Simulation summary

monoclinic Zr4AgCu (No. 12), ε_biax = +2.25% in the (010) plane by MACE-MPA-0 (machine-learned potential) => volume 21.0 Å³ per atom
orthorhombic Ta2NbSi6 (No. 21), ε_biax = +1% in the (001) plane by PBE => volume 14.9 Å³ per atom
sarcopside-type Ni3P2O8 by PBEsol => volume 10.4 Å³ per atom [experiment: volume 10.65 Å³/atom (diffraction)]
orthorhombic Tm2Fe3Ge3 (No. 38) by PBE => volume 16.7 Å³ per atom
trigonal Sc2AlN3 (No. 164), +1.6% [0001] uniaxial strain by PBEsol => volume 10.3 Å³ per atom
tetragonal Fe2Co3Ni3 (No. 115) by PBE => volume 11.1 Å³ per atom
NbWMo2S8 (Pmm2), -2% uniaxial strain along [010] by GFN1-xTB (tight binding) => volume 16.8 Å³ per atom
HfZr2Nb2O10 (R-3m), -1% biaxial strain in the (0001) plane by PBE => volume 10.8 Å³ per atom
AlCu (Pmmn), +1.2% biaxial strain in the (010) plane by PBE => volume 13.9 Å³ per atom [experiment: unstrained AlCu (C2/m): volume 14.03 Å³/atom (diffraction)]
ZrHfN2 (P4/mmm) by PBE => volume 11.9 Å³ per atom
Co2AgCu (P2/m) by EAM (force field) => volume 13.1 Å³ per atom
MgZnF4 (Cmmm), -1.5% biaxial strain in the (001) plane by PBE+D4 => volume 11.6 Å³ per atom
MnReS4 (P-1), -0.75% uniaxial strain along [001] by MACE-MPA-0+D3(BJ) (machine-learned potential) => volume 17.4 Å³ per atom
cubic germanium selenide by LDA => volume 20.9 Å³ per atom [experiment: GeSe (Pnma): volume 22.57 Å³/atom (diffraction)]
trigonal ordered Hg0.5Zn0.5S0.5Se0.5 (No. 156) by MACE-MPA-0 (machine-learned potential) => volume 25.1 Å³ per atom
WReS3Se (P3m1) by PBE+D3(BJ) => volume 17.9 Å³ per atom
α-rhombohedral boron by CHGNet 0.3.0 (machine-learned potential) => volume 7.3 Å³ per atom [experiment: volume 7.32 Å³/atom (diffraction)]
chalcopyrite zinc germanium arsenide, +0.5% [001] uniaxial strain by PBE => volume 23.6 Å³ per atom [experiment: unstrained ZnGeAs2 (I-42d): volume 22.40 Å³/atom (diffraction)]
monoclinic ZrPt2NiGe4 (No. 6) by PBE => volume 17.3 Å³ per atom
BaAg2ZrTe4 (Cmm2), at 2 GPa by MACE-MPA-0 (machine-learned potential) => volume 32.8 Å³ per atom
rhombohedral YIn3O6 (No. 146) by PBE => volume 13.6 Å³ per atom
orthorhombic HfTa2C3 (No. 71), ε_biax = +2.25% in the (001) plane by SevenNet-l3i5 (machine-learned potential) => volume 12.0 Å³ per atom
Sn3SiGe4 (Amm2), +1.6% uniaxial strain along [001] by PET-OMAD-S (machine-learned potential) => volume 26.8 Å³ per atom
AgAsSe2 (R-3m), at 1 GPa by r2SCAN+D3(BJ) => volume 20.7 Å³ per atom [experiment: AgAsSe2 (R-3m) at ambient pressure: volume 22.54 Å³/atom (diffraction)]
monoclinic Sc2In3AlN6 (No. 8), ε_biax = -2.4% in the (001) plane by MACE-MPA-0 (machine-learned potential) => volume 11.6 Å³ per atom
monoclinic CoPt3Ge2Si2 (No. 6) by PBEsol => volume 14.6 Å³ per atom
fcc copper, external pressure of 10 GPa by PBE+D3(BJ) => volume 10.8 Å³ per atom [experiment: Cu (Fm-3m) at ambient pressure: volume 11.81 Å³/atom (diffraction)]
cubic rubidium auride (RbAu) (No. 221), ε_biax = +1.5% in the (001) plane by RPBE => volume 43.6 Å³ per atom [experiment: unstrained RbAu (Pm-3m): volume 34.64 Å³/atom (diffraction)]
monoclinic Ti3VO6 (No. 6), -1% [010] uniaxial strain by PET-OMat-S (machine-learned potential) (remark: doubtful: it relaxed to a cell whose proportions differ from the given one's by over 8%) => volume 11.4 Å³ per atom
tetragonal Co2Ir (No. 139) by PBE (remark: not the ground state) => volume 12.2 Å³ per atom
orthorhombic ZrNbCrN3 (No. 44), ε_biax = -0.75% in the (001) plane by PET-OMat-S (machine-learned potential) => volume 10.7 Å³ per atom
orthorhombic ordered SnS0.25Se0.5Te0.25 (No. 25), ε_biax = +1% in the (001) plane by PET-MAD-S 1.6 (machine-learned potential) => volume 29.3 Å³ per atom